Computed values

Ni2NbBO6 (space group Pnma) / r2SCAN+U / V/N 9.8 Å³ per atom; vs measured: volume = 9.73 Å³/atom (diffraction)
BaHf20Se12 (space group P2/m) / DFT (r2SCAN) / net magnetization 0.00 Bohr magnetons per atom
V3GdO6 (space group P2_12_12_1) / DFT (r2SCAN) / theoretical density 6.17 g/cm^3 / energy relative to competing phases 11 meV per atom / atomization energy per atom 6.45 eV/atom
Sc2Te3 (space group C2/m) / r2SCAN+rVV10 / V/N 29.9 Å³ per atom; vs measured: Sc2Te3 (Fddd): volume = 29.41 Å³/atom (298 K, diffraction)
Sr4GeTe2 (space group I-42d), (100) surface / DFT (r2SCAN) / surface formation energy 0.51 J m-2
BaCr4S7 (space group P21/c) / DFT (r2SCAN) / theoretical density 4.10 g/cm^3 / energy relative to competing phases 8 meV per atom / atomization energy per atom 4.36 eV/atom
NbS2I2 (space group C2/m) / r2SCAN+D4 / rigidity modulus 12 GPa / Young's modulus E 29 GPa
Ga3La4Si3ClF (space group R3m) / r2SCAN+rVV10 / B_0 70 GPa
AlMg2Ca2LiN4 (space group P-1) / DD-r2SCANH / theoretical band gap E_g 4.58 eV
TaTeS (space group P-3m1) / optB86b-vdW (remark: the magnetic order is undecided) / net magnetization 0.07 Bohr magnetons per atom
Ni5Te3 (space group Pmmn) / DFT (r2SCAN) / enthalpy of formation -0.11 eV/atom
GaNb5Ge3 (space group P6_3/mcm), (11-20)-oriented surface / DFT (r2SCAN) / surface formation energy 1.83 J m-2